Simulation summary

We ran r²SCAN on BP [P63/mmc] and found that its atomic volume is 10.3 Å3/atom. When BP (F-43m) is measured, the volume is 11.68 Å³/atom (diffraction).
We ran r²SCAN on tetragonal Fe-Ag-Cu compound FeAg2Cu [#123] and found that its atomic volume is 14.7 Å3/atom.
When hexagonal Ti-Rh-Al compound TiRhAl2 [#187] is calculated with LAK, the atomic volume is 15.7 Å3/atom.
We ran MS0 on cubic magnesium fluosilicate [#225] and found that its atomic volume is 12.2 Å3/atom.
When tetragonal Ta-Co compound Ta2Co [#140] (-3% equibiaxial strain in (001)) is calculated with PET-OMAD-S (machine-learned potential), the atomic volume is 14.6 Å3/atom. In the lab, unstrained Ta2Co (I4/mcm) shows a volume of 15.49 Å³/atom (diffraction).
When trigonal magnesium cadmium zinc telluride (Mg2CdZn3Te6) [#156] (+2.4% equibiaxial strain in (0001)) is calculated with r²SCAN, the atomic volume is 32.3 Å3/atom.
We ran DFT-LDA on HfGa2 [Cmcm] and found that its atomic volume is 16.9 Å3/atom. Experimentally, HfGa2 (I41/amd) has a volume of 17.36 Å³/atom (diffraction).
When CsRbSrS2O8 [R3m] is calculated with r²SCAN+D3(BJ), the atomic volume is 15.5 Å3/atom.